DFT results

According to r²SCAN+D3(BJ)-ATM, monoclinic Ba₂Pd₂LiAgZn₂ (space group Pm, no. 6) has a calculated band gap of 0.00 eV.
At the PBEsol level, tetragonal AuAg₂S₂(101) surface (space group I4/mmm, no. 139) (film 3.6 angstroms in thickness) shows a calculated band gap of 0.00 eV.
According to PBEsol, orthorhombic LaNi₂In (space group Pmma, no. 51) has a calculated band gap of 0.00 eV.
At the HISS level, rutile MgF2 (space group P42/mnm) shows a calculated band gap of 10.72 eV. Measurements on it find a band gap of 12.4 eV (reflectance).
At the GW (G0W0@r²SCAN) level, a sheet of In4Se3S (space group Pm) (1 layer) shows a calculated band gap of 3.21 eV.
According to GAM, cubic TiTaNbRh(110) surface (space group F4̄3m, no. 216) (film 8.9 angstroms in thickness) has a calculated band gap of 0.00 eV.
According to evGW@r²SCAN, tetragonal Ba₂Pb₂Hf₃ZrO₁₂ (space group P4̄m2, no. 115) has a calculated band gap of 3.86 eV.
According to HSE06, tetragonal Au₂Cu₂SnSb (space group I4mm, no. 107) has a calculated band gap of 0.00 eV.
According to r2SCAN, the (001) surface of Au4Cu4Ge (space group I4/mmm) (7.5 Å film) has a calculated band gap of 0.00 eV.
At the HISS level, Cs2SnBrI3 (space group Immm) shows a calculated band gap of 1.58 eV.
At the ωB97X level, orthorhombic In₅P₃Sb₂ (space group Imm2, no. 44) (remark: doubtful: the run may have ended in a false, metastable or unconverged electronic or spin state) shows a calculated band gap of 4.05 eV.
At the LDA level, the (110) surface of IrRh4 (space group I4/m) (4.2 Å film) shows a calculated band gap of 0.00 eV.